Computed values

Compound, Space group, Case, Theory, Remark, Result, experimental value
hafnium silicate, "Cmmm, no. 65", lattice fixed to that of TiSiO4, vdW-DF, -, theoretical E_gap 1.82 eV, unstrained HfSiO4 (amorphous): band gap 6.0 eV
wurtzite AlAs, P63mc, -, GFN1-xTB (tight binding), without LO-TO splitting, maximum zone-center phonon frequency (no LO-TO splitting) 343 cm-1, "AlAs (zinc blende, F-43m): highest zone-centre phonon 363 cm⁻¹ (Raman)"
HfTi3NbN5, R3m, -1% biaxial strain in the (0001) plane, GGA-PBE, -, volume per atom 10.2 Å3/atom, -
BaZrAu4Al4, "P4mm, no. 99", -, revPBE, doubtful: it includes the strain energy of another functional's geometry, E_form -0.50 eV atom⁻¹, -
Ga3AlSb4, Amm2, -, PBE0@PBE, -, theoretical E_gap 1.66 eV, -
rock-salt tin telluride, "Fm-3m, no. 225", biaxially strained by +1% in the (001) plane, GGA-PBEsol, -, mass density 6.479 g/cm^3; average nearest-neighbor distance ⟨dNN⟩ 3.138 Å; minimum first-shell coordination distance d_min of Sn 3.138 Å; first-shell Sn bond distance (max.) 3.172 Å; lattice strain Δd/d0 of the (001) planes -0.092 %, "unstrained SnTe (Fm-3m): density 6.445 g/cm³ (single crystal, 300 K)"
Co2CuAl, "P3m1, no. 156", -, RPBE, -, density of states within about 0.2 eV of the Fermi energy 0.827 states/eV per atom; mean Fermi velocity ⟨vF⟩ 2.744 10⁵ m/s; degree of spin polarisation around EF -55.65 %; largest local magnetic moment (spin contribution) 1.755 μ_B, -
Zr3NbTi4Si8, "Pmm2, no. 25", biaxially strained by -0.8% in the (001) plane, GGA-PBE, -, a-axis lattice constant 3.709 Å; length of lattice vector b 7.580 Å; lattice constant c 9.107 Å; mass density 5.077 g/cm^3; average nearest-neighbor distance ⟨dNN⟩ 2.624 Å; minimum first-shell coordination distance d_min of Zr 2.694 Å, -
KMgSb, "P4/nmm, no. 129", "-4.5% biaxial strain in (110), no Poisson relaxation", r2SCAN+D4, -, energy difference ΔE with respect to the unstrained lattice 39.34 meV/atom; average in-plane stress (σxx + σyy)/2 (tensile > 0) -3.867 GPa, -
Si2GeSn, P3m1, -1.6% uniaxial strain along [11-20], r²SCAN, -, theoretical E_gap 0.00 eV, -
ZrNi, "P4/mmm, no. 123", 7.5 GPa, MS2, doubtful: it includes the strain energy of another functional's geometry, H − H(P4/nmm) -125.4 meV/atom, -
perovskite magnesium metagermanate, -, -, rigid-ion Morse (force field), -, Voigt–Reuss–Hill shear modulus 125.9 GPa; VRH-averaged elastic modulus E 317.1 GPa; Hill-averaged Poisson ratio 0.259; isotropic aggregate VP 8.693 km/s; vt (polycrystal) 4.957 km/s; Debye temperature (elastic) 777.4 K, "MgGeO3 (ilmenite structure, R-3): longitudinal speed of sound 7.97 km/s (polycrystal), transverse speed of sound 4.21 km/s (polycrystal)"
GaAlN2, "P3m1, no. 156", biaxially strained by -1% in the (11-20) plane, GGA-PBEsol, -, min. optical phonon freq. at Γ (imag. as negative) 179.6 cm-1; mean electronic dielectric constant ε∞ 5.084; polarization-averaged long-wavelength refractive index 2.255, "Al0.5Ga0.5N (alloy, P63mc): electronic permittivity 4.4 (film, in the basal plane, infrared ellipsometry)"
TiNbCSi, "R3m, no. 160", -, SevenNet-l3i5 (machine-learned potential), -, elastic tensor component C44 79.34 GPa; Hill-averaged Poisson ratio 0.309; isotropic aggregate VP 6.695 km/s; vt (polycrystal) 3.521 km/s; Debye temperature (elastic) 491.9 K, -
Ru3RhAl4, "P4/mmm, no. 123", "P4/mmm configuration, 50% heteroatomic pairs", r²SCAN, -, volume per atom 13.2 Å3/atom, -
Na2CuLaCl6, Fm-3m, at 2 GPa, GGA-PBEsol, -, volume per atom 26.1 Å3/atom, -
YSc2Al2As5, "R3m, no. 160", -, MACE-MPA-0 (machine-learned potential), -, elastic tensor component C44 32.12 GPa; Hill-averaged Poisson ratio 0.301; isotropic aggregate VP 5.116 km/s; vt (polycrystal) 2.729 km/s; Debye temperature (elastic) 331.4 K, -
CsCl-type IrAl, -, -, GGA-PBE, -, volume per atom 13.7 Å3/atom, -
In2PbP2, "Cmcm, no. 63", "ε_[100] = -1.6%, uniaxial", GGA-PBE, -, energy difference ΔE with respect to the unstrained lattice 2.448 meV/atom; stress along the uniaxial loading direction (positive for tension) -1.827 GPa, -
Li2Ba2Cd3Sn3, "Cm, no. 8", "-2.25% biaxial strain in (100), no Poisson relaxation", PET-OMAD-S (machine-learned potential), -, energy difference ΔE with respect to the unstrained lattice 6.439 meV/atom; average in-plane stress (σxx + σyy)/2 (tensile > 0) -1.846 GPa, -
WTiSi2, "Pmm2, no. 25", biaxially strained by +2% in the (001) plane, r²SCAN, doubtful, energy difference ΔE with respect to the unstrained lattice 10.96 meV/atom, -
Ag5AuSn2, Pmm2, -, revPBE, doubtful: it includes the strain energy of another functional's geometry, E_form -0.03 eV atom⁻¹, -
rubidium cadmium bromide, "P6_3mc, no. 186", -, GGA-PBEsol, -, theoretical E_gap 2.68 eV, -
In4TeSeS2, "P3m1, no. 156", -, PBE+D3(BJ), -, E_form -0.47 eV atom⁻¹, -
MgZn4O5, I-4m2, +2% biaxial strain in the (110) plane, rigid-ion Morse (force field), -, volume per atom 11.8 Å3/atom, -
CuO, Cmcm, at 1 GPa, LDA, -, density of states within about 0.4 eV of the Fermi energy 0.839 states/eV per atom; H − H(P63/mmc) -33.65 meV/atom, -
silicon carbide, "I2_12_12_1, no. 24", -, r²SCAN, -, Voigt–Reuss–Hill shear modulus 139.0 GPa; VRH-averaged elastic modulus E 335.2 GPa; Hill-averaged Poisson ratio 0.206; empirically predicted hardness HV 20.99 GPa; isotropic aggregate VP 11.12 km/s; vt (polycrystal) 6.772 km/s, "SiC (alpha, P63mc): Poisson's ratio 0.14 (ceramic, 298 K, hot-pressed); SiC (phase not stated): Young's modulus 470 GPa (293 K), longitudinal speed of sound 12200 m/s (ceramic, density 3.1 g/cm3, acoustic microscopy pulse echo), transverse speed of sound 7.54 km/s (ceramic, armour-grade tile, density 3.152 g/cm3, ultrasonic); SiC (α, P63mc): shear modulus 165 GPa, Vickers hardness 24 GPa (298 K, approximate value, micro Vickers indentation)"
InGa4As2Sb3, R3m, -, r2SCAN+rVV10, -, theoretical E_gap 0.00 eV, -
SRO, "I4/mcm, no. 140", -, HSE06, -, net spin moment 0.40 μB per atom, SrRuO3 (orthorhombic): saturation moment per atom 0.28 μB (low temperature)
NaLiTa2O6, "R3, no. 146", -, HSE06@PBE, -, theoretical E_gap 5.17 eV, -
RbSrCrO3, "Cmce, no. 64", -, PBE+U, -, E_form -2.27 eV atom⁻¹, -
Ni3Cu3Sn2, "Pmm2, no. 25", -, r²SCAN, -, volume per atom 13.2 Å3/atom, -